{"compound": "nickel germanate (Ni2GeO4)", "space_group": "No. 227", "method": "r2SCAN", "volume [A^3/atom]": 10}
{"compound": "HfW15C16", "space_group": "Fmm2", "method": "r2SCAN", "volume [A^3/atom]": 11}
{"compound": "Na2MnO2", "space_group": "No. 15", "method": "r2SCAN", "volume [A^3/atom]": 13}
{"compound": "AuZr15O32", "space_group": "No. 121", "method": "r2SCAN", "volume [A^3/atom]": 11}
{"compound": "Ca2CrNbO6", "space_group": "P21/c", "method": "PBEsol", "volume [A^3/atom]": 11}
{"compound": "orthorhombic barium germanate", "method": "r2SCAN", "volume [A^3/atom]": 17}
{"compound": "Hf12TiN7", "space_group": "No. 148", "method": "PBEsol", "volume [A^3/atom]": 15}
{"compound": "Sr3Co(CN)3", "space_group": "No. 176", "method": "r2SCAN", "volume [A^3/atom]": 18}
{"compound": "stannite-type silver zinc tin sulfide", "method": "r2SCAN", "volume [A^3/atom]": 23}
{"compound": "Sr2CuO4", "space_group": "I4/mmm", "method": "r2SCAN+rVV10", "volume [A^3/atom]": 13}
{"compound": "Nb2P4O15", "space_group": "P21", "method": "r2SCAN", "volume [A^3/atom]": 14, "experimental value": "Nb2P4O15 (P-1): volume 13.70 Å³/atom (diffraction)"}
{"compound": "Cu18Sc17TiO36", "space_group": "P-3m1", "method": "r2SCANh", "volume [A^3/atom]": 13}
{"compound": "Ti3InB", "space_group": "No. 221", "method": "r2SCAN+rVV10", "volume [A^3/atom]": 16}
{"compound": "CaPd2Ag", "space_group": "I4/mmm", "method": "PBEsol", "volume [A^3/atom]": 17}
{"compound": "Au7Hg", "space_group": "No. 225", "method": "r2SCAN+rVV10", "volume [A^3/atom]": 18}
{"compound": "Sr3CaN2I2", "space_group": "Cm", "method": "HSE06", "volume [A^3/atom]": 26}